Simulation summary

Formula & Space group & System & Theory & Result & experiment \\
\hline
Zr2BeB3 & P-6m2 & - & r²SCAN & modulus of rigidity 190 GPa; Young's modulus 438 GPa & - \\
LuLiI$_4$ & P2/c & - & r2SCAN+rVV10 & net magnetic moment μ 0.0 μB/atom & - \\
AgTlSe & Pnma & - & r²SCAN & volume 25 Å^3/atom & volume = 25.11 Å³/atom (diffraction) \\
Cu$_2$Li$_{10}$BN$_5$ & R-3m & compare: mixture & RPBE & V$_{RPBE}$ 10.67 Å^3/atom; E$_{form}$ (GGA-RPBE) -0.373 eV atom⁻¹ & - \\
RuFeLiO$_4$ & Imma & - & r2SCAN+U & E(lowest non-FM order) − E(FM) 16 meV per magnetic atom & - \\
K13Fe4O17 & P-1 & gap: HSE06, wavelength: 589, thickness: 500 & r2SCAN+U & calculated Kane energy at the minimum direct band gap 0.00 eV & - \\
PtGdAs & P6$_3$/mmc & - & r²SCAN & site magnetic moment (max.) 7.06 μ_B; magnetic polarization J 1.34 T; abs((N_↑ − N_↓)/(N_↑ + N_↓)) at E$_F$ 34 %; E(lowest non-FM order) − E(FM) 8 meV per magnetic atom & - \\
P$_2$Se$_2$S & Cm & - & HSE & calculated energy gap 1.7 eV & - \\
Pb$_2$RbCsF$_6$ & Pmc2$_1$ & - & r2SCAN+rVV10 & net magnetic moment μ 0.0 μB/atom & - \\
alpha-zirconium phosphite & - & - & r²SCAN & volume 13 Å^3/atom & Zr(HPO3)2 (P-3m1): volume = 12.89 Å³/atom (diffraction) \\
defect stannite In$_2$HgTe$_4$ & - & - & r²SCAN & formation enthalpy -0.4 eV atom⁻¹ & - \\
Na2BeH4 & Fddd & - & r²SCAN & calculated energy gap 5.4 eV & - \\
Fe$_2$Sr$_3$SiO$_8$ & Pmc2$_1$ & - & r2SCAN linear response, Monte Carlo & linear-response Néel temperature T$_N$ 604 K & - \\
Fe2P-type hafnia & - & compare: structure & GGA-PBE & PBE-optimized volume 10.01 Å^3/atom; energy of formation calculated with the PBE functional -3.287 eV atom⁻¹ & HfO2 (P21/c): volume = 11.53 Å³/atom (diffraction); HfO2 (phase not stated): formation enthalpy = -1140 kJ/mol (298 K) \\
RuCrBa$_2$O$_6$ & P-3m1 & - & r²SCAN & crystallographic density D$_x$ 6.14 g/cm^3; E$_{compound}$ − E$_{competing}$ phases 45 meV/atom; crystal binding energy relative to isolated atoms 5.46 eV atom⁻¹ & - \\
B4Se5S & P21/c & - & HSE06+D3 & calculated energy gap 2.4 eV & - \\
FeCu$_2$AgBa$_4$O$_8$ & P4$_2$/mmc & - & r2SCAN+U & net magnetic moment μ 0.0 μB/atom & - \\
Cs$_3$AsCl$_6$ & R-3c & - & r2SCAN+rVV10 & net magnetic moment μ 0.0 μB/atom & - \\
CrMg$_2$O$_4$ & Fd-3m & - & GGA-PBE & crystallographic density D$_x$ 3.73 g/cm^3; E$_{compound}$ − E$_{competing}$ phases 75 meV/atom; crystal binding energy relative to isolated atoms 5.11 eV atom⁻¹ & - \\
IrNdSi$_3$ & I4mm & - & GGA-PBE & modulus of rigidity 64 GPa; Young's modulus 165 GPa & - \\
AlMnV$_2$Zr$_2$ & Cmcm & - & r²SCAN & volume 17 Å^3/atom & - \\
Nb$_3$Cr$_2$Cs$_5$S$_{10}$ & P-6m2 & - & r2SCAN+rVV10 & volume 22 Å^3/atom & - \\
SnPd$_2$Ti$_2$ & P4/mbm & - & r²SCAN & volume 17 Å^3/atom & - \\
CoO (cobalt(II) oxide) & C2/m & - & r2SCAN+U & volume 10 Å^3/atom & CoO (Fm-3m): volume = 9.68 Å³/atom (diffraction) \\